Simulation summary

- ordered ZnS0.75Te0.25 (Cm): PBEsol volume 21.3 Å³/atom
- W2TaSi3 (Cm): PET-OMAD-S (machine-learned potential) volume 14.7 Å³/atom
- Rb3CsCl3I (Pm-3m), -2% uniaxial strain along [110]: PBE volume 43.3 Å³/atom
- WMoSe6 (Pmma), at 2 GPa: MACE-MPA-0+D3(BJ) (machine-learned potential) volume 30.6 Å³/atom
- wurtzite InN (P63mc): PBE volume 16.3 Å³/atom [lab value: volume 15.39 Å³/atom (diffraction)]
- HfZr2TiO8 (Pm), -1.5% biaxial strain in the (001) plane: SevenNet-l3i5+D3(BJ) (machine-learned potential) volume 19.5 Å³/atom
- tetragonal Ta5Si3, -1.6% biaxial strain in the (001) plane: PBEsol volume 15.3 Å³/atom [lab value: unstrained Ta5Si3 (I4/mcm): volume 15.44 Å³/atom (diffraction)]
- CoNiSi4 (P4/mmm), -0.75% uniaxial strain along [100]: PBE volume 13.0 Å³/atom
- Sr2SnZrO6 (Fm-3m): r²SCAN volume 13.9 Å³/atom
- CoCuIn3 (P3m1), +2% biaxial strain in the (11-20) plane: MACE-MPA-0 (machine-learned potential) volume 19.0 Å³/atom
- Zn5Sn (R32), at 5 GPa: PET-OMAD-S (machine-learned potential) volume 16.1 Å³/atom
- Fe7CoNi6 (P4/mmm), +1.2% uniaxial strain along [001]: PBEsol volume 10.8 Å³/atom
- Ta4Co7Cu (C2/m), -0.5% biaxial strain in the (100) plane: AM05 volume 12.2 Å³/atom
- orthorhombic LaTaO4, +1.5% biaxial strain in the (001) plane: PBE volume 14.3 Å³/atom [lab value: unstrained LaTaO4 (Cmc21): volume 13.70 Å³/atom (diffraction)]
- TiVO4 (I-4m2): SevenNet-0 (machine-learned potential) volume 11.6 Å³/atom
- In2NP (P3m1): PBE volume 21.0 Å³/atom
- Ag2MgPb (P63/mmc): PBE volume 23.3 Å³/atom
- MgAg2In (Fm-3m), -1.5% uniaxial strain along [111]: PBE+D3 volume 19.2 Å³/atom
- NiAg (R-3m), +1.5% uniaxial strain along [0001]: SevenNet-l3i5 (machine-learned potential) volume 14.8 Å³/atom
- Ge5Si6C5 (Cm), at 12 GPa: LDA volume 12.6 Å³/atom
- BaSrHf2O6 (P4/mmm): PET-MAD-S 1.6 (machine-learned potential) volume 14.2 Å³/atom
- MgZn2O3 (C2/m), -0.75% biaxial strain in the (001) plane: rigid-ion Morse (force field) volume 9.1 Å³/atom
- Fe2Ni5 (Immm): MACE-MPA-0 (machine-learned potential) volume 11.2 Å³/atom
- Li4Cl3Br (P4/mmm): PBEsol volume 17.9 Å³/atom
- ordered Mg0.5Zn0.5O (P3m1): PBE volume 12.3 Å³/atom
- InVO4-V: PET-MAD-S 1.6 (machine-learned potential) volume 11.0 Å³/atom [lab value: InVO4 (Cmcm): volume 13.53 Å³/atom (diffraction)]
- ordered Zr0.5Ti4.5Ge3 (Amm2), at 6 GPa: PBEsol volume 15.4 Å³/atom
- ordered Cd0.5Zn0.5Te (P-4m2), -1.5% uniaxial strain along [100]: r²SCAN volume 31.3 Å³/atom
- AgCuNiSn (Pmm2): PBE volume 15.9 Å³/atom
- fcc Ti: EAM (force field) volume 17.9 Å³/atom [lab value: Ti (P63/mmc): volume 17.64 Å³/atom (diffraction)]
- AlNbAs2I2 (P2/m): r²SCAN+D3(BJ) volume 26.4 Å³/atom
- cotunnite-type SrH2 (Pnma), -2.4% biaxial strain in the (001) plane: WC volume 13.8 Å³/atom [lab value: unstrained SrH2 (Pnma): volume 14.93 Å³/atom (293 K, diffraction)]